DFT results

InCuTe2 (space group P-421m), on the lattice of ScCuTe2
functional: PBEsol
D(E) averaged from about 0.4 eV below to about 0.4 eV above EF: 0.428 states/eV per atom
Γ-point frequency of the computational cell's topmost phonon branch: 195.3 cm^-1

Ni2CuAuSn8 (space group I4/mmm, tetragonal)
functional: HSE06
D(E) averaged from about 0.4 eV below to about 0.4 eV above EF: 0.348 states/eV per atom
Γ-point frequency of the computational cell's topmost phonon branch: 169.4 cm^-1

TaVPt2 (space group P4/mmm, tetragonal)
functional: AM05
D(E) averaged from about 0.4 eV below to about 0.4 eV above EF: 0.767 states/eV per atom

Cs2NbF4 (space group I4/mmm, tetragonal), same cell size and shape as Cs2VF4
functional: r2SCAN+D3(BJ)
D(E) averaged from about 0.4 eV below to about 0.4 eV above EF: 0.680 states/eV per atom

LaPd2PtAuAg (space group Cm, monoclinic)
functional: PBEsol
D(E) averaged from about 0.4 eV below to about 0.4 eV above EF: 0.506 states/eV per atom
Γ-point frequency of the computational cell's topmost phonon branch: 260.1 cm^-1
enthalpy of mixing ΔH_mix from the Imm2 end members LaPd2Pt2Ag and LaPd2Au2Ag: 2.795 meV/atom

FePt2 (space group C2/m, monoclinic)
functional: AM05
D(E) averaged from about 0.4 eV below to about 0.4 eV above EF: 0.867 states/eV per atom
spin polarization near the Fermi level: -14.56 %
largest on-site spin moment: 2.922 μ_B

VAu4 (space group C2/m, monoclinic)
functional: BEEF-vdW
D(E) averaged from about 0.4 eV below to about 0.4 eV above EF: 0.741 states/eV per atom
largest on-site spin moment: 2.374 μ_B
lab value: VAu4 (I4/m): ordered moment 1 μB (for V, pulsed-field magnetization)

Ti3Ni3InGa2 (space group Amm2, orthorhombic)
functional: LDA
D(E) averaged from about 0.4 eV below to about 0.4 eV above EF: 0.657 states/eV per atom